First-principles data

Ba2ZrGeO6 (Fm-3m) by PBEsol => VRH shear modulus G 103.3 GPa, Young's modulus (Voigt–Reuss–Hill average) 258.1 GPa, elastic tensor component C<sub>11</sub> 292.0 GPa, elastic tensor component C<sub>12</sub> 111.3 GPa, elastic tensor component C<sub>44</sub> 113.0 GPa
In4GaN5 (R3m) by PET-MAD-S 1.6 (machine-learned potential) => E<sub>f</sub> -0.18 eV atom⁻¹
YPt5 (F-43m) by BLYP => E<sub>f</sub> -0.69 eV atom⁻¹
α-cristobalite SiO2 (P41212) by r2SCAN => VRH shear modulus G 42.23 GPa, Young's modulus (Voigt–Reuss–Hill average) 63.85 GPa, elastic tensor component C<sub>11</sub> 56.31 GPa, elastic tensor component C<sub>12</sub> 5.44 GPa, elastic tensor component C<sub>13</sub> -9.28 GPa [experiment: shear modulus = 39.1 GPa (Hill average of Brillouin-scattering elastic constants), Young's modulus = 65 GPa (low cristobalite, 296 K), C11 = 59.4 GPa (single crystal, Brillouin scattering), C12 = 3.8 GPa (Brillouin scattering), C13 = -4.4 GPa (single crystal, Brillouin scattering)]
full-Heusler NbFe2Al (Fm-3m), +1% biaxial strain in the (110) plane by vdW-DF => calculated energy gap 0.19 eV
vanadium tungsten nitride (V<sub>2</sub>W<sub>3</sub>N<sub>5</sub>) (P-6m2) by PBEsol => density of states within about 0.2 eV of the Fermi energy 0.422 states/eV per atom, VRH shear modulus G 237.1 GPa, Young's modulus (Voigt–Reuss–Hill average) 589.0 GPa, elastic tensor component C<sub>11</sub> 705.1 GPa, elastic tensor component C<sub>12</sub> 178.4 GPa, elastic tensor component C<sub>13</sub> 209.7 GPa
V-W compound V<sub>3</sub>W<sub>5</sub> (Im-3m) by PBEsol => volume 14.6 A^3/atom
magnesium cadmium mercury telluride (MgCdHg<sub>2</sub>Te<sub>4</sub>) (Pm) by PBEsol => VRH shear modulus G 12.77 GPa, Young's modulus (Voigt–Reuss–Hill average) 34.61 GPa, ν<sub>VRH</sub> 0.355, aggregate compressional wave velocity V<sub>P</sub> 2.986 km/s, aggregate shear-wave velocity V<sub>S</sub> 1.416 km/s
Cd<sub>2</sub>GeSiAs<sub>4</sub> (I-42m) by HSE06 => density of states within about 0.4 eV of the Fermi energy 0.090 states/eV per atom
ordered Sc<sub>0.5</sub>Ga<sub>0.5</sub>N (Pmc2<sub>1</sub>) by r2SCAN (remark: doubtful: it includes the strain energy of another functional's geometry) => E<sub>f</sub> -1.24 eV atom⁻¹
CdSnSTe (Cm) by r2SCAN => mean separation ⟨d⟩ between tin and its 4 closest neighbors 2.868 Å
LaLuAg<sub>2</sub>Cu<sub>2</sub>Zn<sub>6</sub> (Imm2) by PET-MAD-S 1.6 (machine-learned potential) => VRH shear modulus G 37.28 GPa, Young's modulus (Voigt–Reuss–Hill average) 98.00 GPa, highest phonon frequency at q = 0 for the cell used in the calculation 231.3 cm-1, excess enthalpy over a mechanical mixture of P-6m2 LaAgCuZn<sub>3</sub> and P-6m2 LuAgCuZn<sub>3</sub> 5.767 meV/atom, ν<sub>VRH</sub> 0.314, aggregate compressional wave velocity V<sub>P</sub> 4.021 km/s
Pb<sub>3</sub>SnS<sub>3</sub>Se (R3m) by HSE06 => E<sub>f</sub> -0.52 eV atom⁻¹
SrPtCu (P-6m2) by vdW-DF-C09 (remark: without LO-TO splitting) => ω<sub>max</sub>(Γ) 224 cm-1
LaRu<sub>2</sub>GeP (I4mm) by MS-PBEl => density of states within about 0.2 eV of the Fermi energy 0.426 states/eV per atom
rock-salt SrO (Fm-3m), -2.4% uniaxial strain along [111] by HSE06 => calculated minimum direct band gap 4.849 eV [experiment: unstrained SrO (NaCl structure, Fm-3m): smallest direct gap = 5.79 eV (2 K, at X)]
stibnite Sb<sub>2</sub>S<sub>3</sub> (Pnma), +1.5% isotropic strain within the (001) plane by HSE06+D3(BJ) => calculated minimum direct band gap 1.925 eV [experiment: unstrained Sb2S3 (Pnma): smallest direct gap = 1.72 eV (single crystal, optical absorption)]
RbBiSe2 (R-3m) by PBEsol (remark: doubtful) => hole conductivity effective mass (directional harmonic mean) 0.731 m0
TaNO (C2/m), -1.5% uniaxial strain along [001] by PBEsol => E(ε) − E(0) 2.658 meV/atom, σ<sub>uniaxial</sub> (tensile > 0) -4.168 GPa
tin cadmium mercury telluride (Sn<sub>3</sub>Cd<sub>2</sub>HgTe<sub>6</sub>) (P3m1) by r2SCAN => E<sub>f</sub> -0.21 eV atom⁻¹
Zr-Co-Pd compound Zr<sub>4</sub>CoPd (P4/mmm) by WC => net spin moment 0.11 μ_B/atom
SrPt3In2 (P6/mmm) by LDA => E<sub>f</sub> -0.68 eV atom⁻¹
BiSbAs2 (R3m), -0.5% uniaxial strain along [1-100] by LDA => volume 26.6 A^3/atom
Zr-Pt-Ni compound ZrPtNi<sub>4</sub> (F-43m), 2.5 GPa by vdW-DF2 => volume 13.8 A^3/atom